Computed values

We ran r2SCAN+rVV10 on SnO2 (Pnma) and found that its calculated electronic band gap is 2.00 eV. As measured, SnO2 (P42/mnm) has a band gap of 3.6 eV (300 K, optical).

We ran r2SCAN+U on Ba4Fe4(PO4)(SO4)7 (P1) and found that its calculated electronic band gap is 0.45 eV.

We ran MS2 on WScN3 (C2/c) and found that its calculated electronic band gap is 2.11 eV.

When MgIn2N2 (P63/mmc) is calculated with hybrid DFT (HSE06), the calculated electronic band gap is 1.08 eV.

We ran hybrid DFT (HSE06) on Ti2Sc2LiN5 (P-1) and found that its calculated electronic band gap is 1.02 eV.

We ran DFT (r2SCAN) on Zr2NbSi2 (Cmmm) and found that its calculated electronic band gap is 0.00 eV.

When Hf3Ta2Si3 (P63/mcm) is calculated with DFT (r2SCAN), the calculated electronic band gap is 0.00 eV.

We ran r2SCAN+rVV10 on Al5Ir8MgCs2Ge2 (I4/mmm) and found that its calculated electronic band gap is 0.00 eV.

When LiB20N20 (P-1) is calculated with hybrid DFT (HSE06), the calculated electronic band gap is 0.00 eV.

We ran hybrid DFT (HSE06) on Ni7O8 (Fm-3m) and found that its calculated electronic band gap is 2.62 eV.

We ran hybrid DFT (HSE06) on ZnHfB2O6 (R-3) and found that its calculated electronic band gap is 6.57 eV.

When chalcopyrite GaInSb2 is calculated with hybrid DFT (HSE06), the calculated electronic band gap is 0.47 eV. In the lab, Ga0.5In0.5Sb (alloy, F-43m) shows a band gap of 0.34 eV.